Computed values

Q: What does r²SCAN give for a tetragonal Ca5Mg4Y(101) slab in #123 (thickness t = 7.6 Å)?
A: The surface formation energy is 0.71 J/m².

Task: estimate the HSE06 result for a tetragonal SrH4N2(001) slab in #141 (thickness t = 13.6 Å).
Answer: distance between the top and bottom atomic planes of the slab 12.13 Å and minimum distance between any two atoms 1.020 Å

Task: estimate the PET-OMat-S (machine-learned potential) result for rhombohedral Mn2Fe5Co in #160 (remark: without LO-TO splitting).
Answer: top zone-centre optical mode 263 cm^-1

Q: What does r2SCAN+D3(BJ) give for an ultrathin sheet of monoclinic In2Ga6Se7S in #8 (1L nanosheet)?
A: The calculated minimum vertical band gap is 2.325 eV.

Q: What does r2SCAN+SOC give for Au substituting for Cu (Au_Cu) in cubic NiCuAl2 in #225 (1 in every 8 substituted) (remark: doubtful: it includes the strain energy of another functional's geometry)?
A: The ΔE_sub is 0.27 eV.

Q: What does HSE06 give for tetragonal Ba2Au5As3 in #115?
A: The density of states N(E) averaged over approximately EF ± 0.4 eV is 0.233 states/eV per atom.

Q: What does r²SCAN give for a tetragonal Y4Ga2O(100) slab in #139 (thickness t = 6.7 Å)?
A: The density of states N(E) averaged over approximately EF ± 0.2 eV is 0.934 states/eV per atom.

Task: estimate the HSE06 result for hexagonal Y3PtGa3Sn2 in #189.
Answer: density of states N(E) averaged over approximately EF ± 0.2 eV 0.369 states/eV per atom

Task: estimate the r²SCAN result for a neutral Cu-site vacancy (V_Cu) in monoclinic CuAu2Te4 in #12 (28-site supercell).
Answer: density of states N(E) averaged over approximately EF ± 0.4 eV 0.487 states/eV per atom

Task: estimate the r²SCAN result for a slab model of the (11-20) surface of SrLaZn2Si2 (approximately 8 Å thick, indexed in the ordered unit cell, with Y on the outermost La sites).
Answer: vacuum work function 3.44 eV

Task: estimate the PBEsol result for Na substituting for Pb (Na_Pb) (6-fold site) in tetragonal trilead tetraoxide in #135 (1 in every 12 substituted).
Answer: calculated maximum gap around the Fermi energy 1.072 eV and calculated gap between the highest occupied and lowest unoccupied levels 0.000 eV
As measured, undoped Pb3O4 (P42/mbc) has a band gap of 2.1 eV (powder, optical).

Task: estimate the r2SCAN+D3(BJ)+SOC result for a neutral Ag-on-Zn antisite defect (Ag_Zn) in monoclinic LaAg8Zn4 in #12 (26-atom cell, chemical potentials of the pure elements) (remark: doubtful: it includes the strain energy of another functional's geometry).
Answer: energy of formation 0.24 eV